Computed values

## UTcC<sub>2</sub> [#62], [001]–[100] shear strain: +3%
mBEEF results
calculated band-gap energy: 0.00 eV

## YHf2Al4 [I4/mmm], -0.8% biaxial strain in the (001) plane
HSE results
near-Fermi-level density of states (DOS, window half-width ≈ 0.2 eV): 0.537 states/eV per atom

## Hf<sub>3</sub>SiC [#63], -2.4% (001) biaxial strain
r²SCAN results
distance from hafnium to the furthest atom in its first coordination sphere: 2.273 Å
strain perpendicular to the (001) plane: 1.599 %

## La<sub>2</sub>PbHfO<sub>6</sub> [#146]
HSE results
E<sub>f</sub>: -3.09 eV per atom

## PtMnO<sub>2</sub> [#166]
r²SCAN results
V/N: 11.6 Å³ per atom

## Bi<sub>3</sub>InS<sub>6</sub> [#166], R-3m-ordered, unlike-pair fraction 17%
rev-vdW-DF2 results
directional harmonic mean hole mass ⟨1/m<sub>h</sub>*⟩⁻¹: 0.426 mₑ
ΔE relative to the R3m configuration: 0.649 meV atom⁻¹

## TiCo<sub>4</sub>Ge<sub>3</sub> [#139]
PET-OMat-S (machine-learned potential) results
lowest optical phonon frequency at Γ (imaginary shown as negative): 109.2 cm-1

## ScTiNi2 [P4/mmm]
HSE results
remark: doubtful: it includes the strain energy of another functional's geometry
E<sub>f</sub>: -0.42 eV per atom

## CrV<sub>3</sub>P<sub>4</sub> [#6]
PET-OMat-S (machine-learned potential) results
G<sub>Hill</sub>: 120.5 GPa
Hill-averaged Young's modulus: 291.3 GPa
polycrystalline Poisson's ratio ν (Hill average): 0.209
longitudinal acoustic velocity (polycrystalline average): 7.930 km/s
aggregate shear-wave velocity V<sub>S</sub>: 4.809 km/s
θ<sub>D</sub>^el: 671.2 K

## Pb<sub>2</sub>HfSnO<sub>6</sub> [#123]
GW (G0W0@HSE06) results
calculated lowest direct bandgap: 3.653 eV
median photon energy hν for optical transitions: 7.552 eV

## KHgSe [#12]
GGA-PBEsol results
E<sub>f</sub>: -0.69 eV per atom

## Rb2TeCl4Br2 [I4/mmm], +1.6% uniaxial strain along [110]
GGA-PBEsol results
directional harmonic mean hole mass ⟨1/m<sub>h</sub>*⟩⁻¹: 1.215 mₑ
strain energy per atom: 0.134 meV atom⁻¹
uniaxial stress (tension positive): 0.234 GPa

## VCu<sub>3</sub> [#225]
GGA-PBEsol results
V/N: 11.8 Å³ per atom

## Rh8Cu [I4/mmm]
PET-OMat-S (machine-learned potential) results
lowest optical phonon frequency at Γ (imaginary shown as negative): 134.0 cm-1

## inverse Heusler Mn2CoGe [F-43m]
r²SCAN results
remark: doubtful: the run may have ended in a false, metastable or unconverged electronic or spin state
V/N: 13.2 Å³ per atom

## Na2LiNiH6 [Fm-3m]
GGA-PBEsol results
V/N: 8.7 Å³ per atom

## Hg<sub>5</sub>Se<sub>3</sub>Te<sub>2</sub> [#44], under an applied pressure of 2 GPa
r²SCAN results
cell parameter a: 4.439 Å
unit-cell parameter b: 22.16 Å
length of lattice vector c: 6.231 Å
ρ: 8.101 g cm⁻³
average nearest-neighbour interatomic distance: 2.665 Å
smallest first-neighbour distance of mercury: 2.625 Å

## Cd<sub>7</sub>S<sub>6</sub>Te [#166]
r²SCAN results
E<sub>f</sub>: -0.64 eV per atom

## copper scandium aluminum selenide Cu2ScAlSe4 [I-42m]
HSE results
calculated band-gap energy: 2.32 eV

## KNbS<sub>3</sub> [#38], -3.6% uniaxial deformation along [001], cell otherwise fixed
GGA-PBEsol results
uniaxial stress (tension positive): -2.462 GPa

## Fe5Al4Si [P4/mmm]
GGA-PBEsol results
lowest optical phonon frequency at Γ (imaginary shown as negative): 114.1 cm-1

## ZnTe [R3m]
optB88-vdW results
electron effective mass: 0.08 mₑ
experiment: ZnTe (phase not stated): electron mass = 0.124 m_e (1.5 K, polaron mass)

## Au<sub>4</sub>Sc<sub>4</sub>TeSe<sub>7</sub> [#6]
r²SCAN results
directional harmonic mean hole mass ⟨1/m<sub>h</sub>*⟩⁻¹: 0.458 mₑ

## C14H20CuF12N2O2 [P2/c]
SevenNet-0+D3(BJ) (machine-learned potential) results
V/N: 9.4 Å³ per atom
experiment: volume = 10.31 Å³/atom (295 K, diffraction)